Computed values

Formula, Symmetry, Case, Method, Remark, Result, expt.
PbCd4Se5, Imm2, -4.5% uniaxial strain along [001], HSE12, -, calculated band gap E_g 2.18 eV, -
cubic TaCoPtAl, F-43m, -, MACE-MPA-0 (machine-learned potential), -, C11 172.0 GPa; C12 252.8 GPa; C44 20.94 GPa, -
orthorhombic W3MoSi8, Cmmm, "(010) biaxial strain, ε_∥ = +3.6%, ε_⊥ = 0", DFT-r2SCAN, -, avg. NN distance r_NN 2.582 Å; shortest bond length from Si to its first coordination sphere 2.559 Å; d_max from Si to its first coordination shell 2.710 Å, -
trigonal CsPO2, P3121, -, TPSS, -, average volume per atom 25.4 Å^3/atom, -
Li2KAsI6, R-3, -, DFT-HSE06, -, calculated band gap E_g 3.41 eV, -
monoclinic PbRuO3, P21/m, -, DFT-r2SCAN, -, bulk modulus 86 GPa, "PbRuO3 (orthorhombic perovskite Pbnm, Pnma): bulk modulus = 189.8 GPa (powder, 300 K, synchrotron XRD in diamond anvil cell)"
Hg3Sn3S2Te4, P4mm, -, MACE-MPA-0 (machine-learned potential), -, E_f -0.19 eV atom⁻¹, -
monoclinic AgPtIn3, P2/m, -, PET-OMat-S (machine-learned potential), without LO-TO splitting, ω_max(Γ) 168 cm⁻¹, -
hexagonal CsMnBr3, P63/mmc, -, BEEF-vdW, not the ground state, net spin moment 1.00 μ_B/atom, -
bronze-phase TiO2, -, "ε = +1% along [100], all other strain components zero", CHGNet 0.3.0 (machine-learned potential), -, total energy per atom referenced to zero strain 0.916 meV atom⁻¹; applied uniaxial stress (σ > 0 for tension) 2.338 GPa, -
trigonal Mg2Al2S3Te2, P-3m1, -, MACE-MPA-0+D3(BJ) (machine-learned potential), -, lowest zone-center optical phonon frequency (negative if imaginary) 31.85 cm⁻¹, -
orthorhombic CS2, Pnma, at 2 GPa, HSE06+D3, -, average volume per atom 23.0 Å^3/atom, -
orthorhombic ZrGeSiN4, Imma, +0.5% (001) biaxial strain, DFT-r2SCAN, -, m_h* (harmonic average over directions) 0.749 mₑ; total energy per atom referenced to zero strain 0.641 meV atom⁻¹; mean in-plane normal stress in the tension-positive convention 2.121 GPa, -
orthorhombic IrPtCu2Al2, Fmm2, -, TM, doubtful: it includes the strain energy of another functional's geometry, E_f -0.09 eV atom⁻¹, -
triclinic Fe4As3PSe4, P-1, "ordered, space group P-1, 50% unlike pairs", DFT-HSE06, -, E_f -0.05 eV atom⁻¹, -
BaNiGe3, I4mm, -, SevenNet-l3i5 (machine-learned potential), -, lowest zone-center optical phonon frequency (negative if imaginary) 86.13 cm⁻¹, -
Mo3WO12, Cm, "+3% biaxial strain in the (001) plane, other dimensions held", G0W0+BSE, -, binding energy of the lowest Q = 0 exciton 0.901 eV; index of refraction at 589 nm (excitons included) 2.280, -
hexagonal Hf3IrPdIn3, P-6, -1% (11-20) biaxial strain, DFT-PBEsol, -, average volume per atom 19.3 Å^3/atom, -
trigonal Ni2Pd4Cu3In3, P3m1, -, PET-OMat-S (machine-learned potential), -, E_f -0.20 eV atom⁻¹, -
rhombohedral CdHg2Zn2Se5, R3m, -, DFT (LDA), -, average volume per atom 25.9 Å^3/atom, -
hexagonal Ti4ZnSiC2, P-6m2, -, DFT-HSE06, -, electronic density of states near the Fermi level (within about 0.2 eV) 0.317 states/eV per atom, -
orthorhombic GeH2ClI, Pna21, at 2 GPa, HSE06+D3, -, d_max from I to its first coordination shell 2.519 Å; ΔV/V -20.63 %, -
monoclinic MoAs2, C2/m, "(001) biaxial strain, ε_∥ = +3.6%, ε_⊥ = 0", DFT-PBEsol, -, electronic density of states near the Fermi level (within about 0.2 eV) 0.443 states/eV per atom; total energy per atom referenced to zero strain 42.82 meV atom⁻¹; mean in-plane normal stress in the tension-positive convention 10.45 GPa, -
InBPSb, P3m1, -1.2% uniaxial strain along [1-100], DFT-r2SCAN, -, average volume per atom 21.7 Å^3/atom, -
ScGe2, Cmcm, -1.6% biaxial strain in the (001) plane, DFT-HSE06, -, average volume per atom 17.8 Å^3/atom, -
Ti2RuNiP2, I-42d, -, DFT-HSE06, -, density 6.075 g/cm3; avg. NN distance r_NN 2.397 Å; unit cell dimension a 5.582 Å; cell length c 11.14 Å; average distance from the P site to its 10 nearest neighbors 2.640 Å, -
InHO, P-1, -, r2SCAN+D3(BJ), -, E_f -0.87 eV atom⁻¹, -
cubic Cs2LaRuO6, Fm-3m, -, DFT-PBEsol, -, average volume per atom 15.9 Å^3/atom, -
cubic Kr, Fm-3m, "(111) biaxial strain, ε_∥ = +3%, ε_⊥ = 0", r2SCAN+D3(BJ), -, total energy per atom referenced to zero strain 1.763 meV atom⁻¹; mean in-plane normal stress in the tension-positive convention 0.181 GPa, -
tetragonal AgAlSe2, P42/m, -, DFT-r2SCAN, -, average volume per atom 29.9 Å^3/atom, AgAlSe2 (I-42d): volume = 23.83 Å³/atom (diffraction)
hexagonal Ni3CoInBi, P-6m2, -, DFT-HSE06, -, E_f 0.25 eV atom⁻¹, -
monoclinic Na2ScSbTe4, P2/m, -, DFT-PBEsol, -, electron effective mass 0.17 mₑ, -